When unstrained Os (P63/mmc) is measured, the band gap is 0 eV (a metal, no gap). We ran PBEsol+SOC on hexagonal close-packed osmium (+1.6% biaxial strain in the (0001) plane) and found that its calculated E_gap is 0.00 eV.
When RbBr (Fm-3m) is measured, the band gap is 7.2 eV (NaCl structure). We ran GW (G0W0@PBE) on rock-salt rubidium bromide (space group Fm-3m) and found that its calculated E_gap is 7.00 eV.
We ran r²SCAN on InGaBP3 (space group Imm2) (on the lattice of InGaBAs3) and found that its calculated E_gap is 0.67 eV.
We ran GGA-PBEsol on ZrTaC2 (space group P4/nmm) (2 + 2 superlattice) and found that its calculated E_gap is 0.00 eV.
Experiment gives unstrained SiC (2H, P63mc) a band gap of 3.2 eV. We ran PBE0 on 2H-silicon carbide (-1.6% biaxial strain in the (11-20) plane) and found that its calculated E_gap is 3.87 eV.
Measurements on Cs2AgBiCl6 (Fm-3m) find a band gap of 2.77 eV (cubic double perovskite, powder, optical absorption). We ran HSE06@PBE on cesium silver bismuth chloride double perovskite (space group Fm-3m) and found that its calculated E_gap is 2.87 eV.
Experimentally, unstrained MgO (rock-salt, Fm-3m) has a band gap of 7.8 eV (approximate). When MgO (space group Fm-3m) (+2.4% biaxial strain in the (001) plane, other dimensions held) is calculated with HSE06@PBE, the calculated E_gap is 5.95 eV.
When antifluorite lithium selenide (-1.6% uniaxial strain along [001]) is calculated with HSE06@PBE, the calculated E_gap is 3.68 eV.